DFT results

We ran GGA-PBEsol on B1 sodium hydride (under biaxial strain of +0.5% in the (001) plane) and found that its density is 1.435 g/cm3, its mean nearest-neighbour distance is 2.391 Å, its shortest H nearest-neighbour distance is 2.391 Å, its distance from H to its farthest first-shell neighbor is 2.409 Å and its εzz (z normal to the (001) plane) is -0.261 %. Experimentally, unstrained NaH (Fm-3m) has a density of 1.36 g/cm³ (298 K).

When NbTiO4 [Cmmm] is calculated with GGA-PBE, the density is 4.992 g/cm3, the mean nearest-neighbour distance is 2.004 Å, the unit-cell parameter a is 6.685 Å, the b lattice parameter is 6.826 Å, the c is 2.985 Å and the smallest separation between any niobium atom and another atom is 2.030 Å.

When Al4P3 [R-3m] is calculated with rev-vdW-DF2, the density is 2.797 g/cm3, the mean nearest-neighbour distance is 2.489 Å, the unit-cell parameter a is 3.600 Å, the c is 31.87 Å and the d_avg (Al site to first-shell neighbours) is 2.521 Å.

We ran GGA-PBEsol on simple cubic elemental tin and found that its density is 7.047 g/cm3, its mean nearest-neighbour distance is 3.036 Å, its unit-cell parameter a is 3.036 Å and its mean distance between the tin site and the 6 closest atoms is 3.036 Å. Experiment gives Sn (phase not stated) a density of 7.3 g/cm³ (293 K, higher of two allotrope values).

When γ-lithium orthoarsenate [Pnma] is calculated with GGA-PBE, the density is 2.984 g/cm3, the mean nearest-neighbour distance is 1.813 Å, the unit-cell parameter a is 10.89 Å, the b lattice parameter is 6.343 Å, the c is 5.146 Å and the mean distance between the arsenic site and the 4 closest atoms is 1.725 Å. In experiments on it, the density is 3.07 g/cm³ (orthorhombic) and a = 10.76 Å (X-ray powder diffraction, on the paper's own axes).

When PdNiGeSi [Pmc21] is calculated with GGA-PBEsol, the density is 7.968 g/cm3, the mean nearest-neighbour distance is 2.351 Å, the unit-cell parameter a is 3.433 Å, the b lattice parameter is 5.956 Å, the c is 5.418 Å and the mean distance between the palladium site and the 10 closest atoms is 2.657 Å.

We ran GGA-PBE on Mg4HfSiO8 [C2/m] and found that its density is 4.675 g/cm3, its mean nearest-neighbour distance is 1.913 Å, its unit-cell parameter a is 10.44 Å, its b lattice parameter is 5.971 Å, its c is 6.022 Å and its ∠(a, c) of the conventional cell is 125.2 deg.

When Sr4Cl5F3 [P-43m] is calculated with r²SCAN, the density is 3.318 g/cm3, the mean nearest-neighbour distance is 2.849 Å, the unit-cell parameter a is 6.639 Å and the mean distance between the strontium site and the 8 closest atoms is 2.876 Å.

We ran GGA-PBEsol on In3GaAs3Sb [Pmm2] and found that its density is 5.579 g/cm3, its mean nearest-neighbour distance is 2.610 Å, its unit-cell parameter a is 4.305 Å, its b lattice parameter is 4.312 Å, its c is 12.20 Å and its mean distance between the indium site and the 4 closest atoms is 2.683 Å.

When Tl2Ga2SSe3 [P3m1] is calculated with PBE+D3(BJ), the density is 6.324 g/cm3, the mean nearest-neighbour distance is 2.573 Å, the unit-cell parameter a is 3.907 Å, the c is 16.23 Å and the mean distance between the thallium site and the 4 closest atoms is 2.640 Å.

We ran GGA-PBEsol on Ni2CoFe [Pmmm] and found that its density is 9.104 g/cm3, its mean nearest-neighbour distance is 2.422 Å, its unit-cell parameter a is 2.439 Å, its b lattice parameter is 3.551 Å, its c is 4.890 Å and its mean distance between the nickel site and the 12 closest atoms is 2.465 Å.

We ran GGA-PBE on L21 InAg2Sc and found that its density is 7.924 g/cm3, its mean nearest-neighbour distance is 2.946 Å, its unit-cell parameter a is 6.802 Å and its mean distance between the indium site and the 8 closest atoms is 2.946 Å. Measurements on it find a = 6.72 Å (diffraction).

When WTiK2O6 [P4/mmm] is calculated with r²SCAN, the density is 5.550 g/cm3, the mean nearest-neighbour distance is 2.082 Å, the unit-cell parameter a is 3.909 Å, the c is 7.949 Å and the mean distance between the potassium site and the 4 closest atoms is 2.705 Å.

We ran GGA-PBEsol on SrSnNb2O6 [P4/mmm] and found that its density is 6.239 g/cm3, its mean nearest-neighbour distance is 2.172 Å, its unit-cell parameter a is 4.019 Å, its c is 8.044 Å and its mean distance between the strontium site and the 12 closest atoms is 2.823 Å.

When NbMoSe2Te2 [P-6m2] is calculated with PBE+D3(BJ), the density is 7.470 g/cm3, the mean nearest-neighbour distance is 2.662 Å, the unit-cell parameter a is 3.395 Å, the c is 13.40 Å and the mean distance between the niobium site and the 6 closest atoms is 2.772 Å.

When GaSb (gallium(III) antimonide) (under biaxial strain of +1.6% in the (110) plane) is calculated with LDA, the density is 5.593 g/cm3, the mean nearest-neighbour distance is 2.635 Å, the shortest Sb nearest-neighbour distance is 2.635 Å, the distance from Sb to its farthest first-shell neighbor is 2.652 Å and the εzz (z normal to the (110) plane) is -0.832 %. When unstrained GaSb (zincblende, F-43m) is measured, the density is 5.63 g/cm³ (300 K).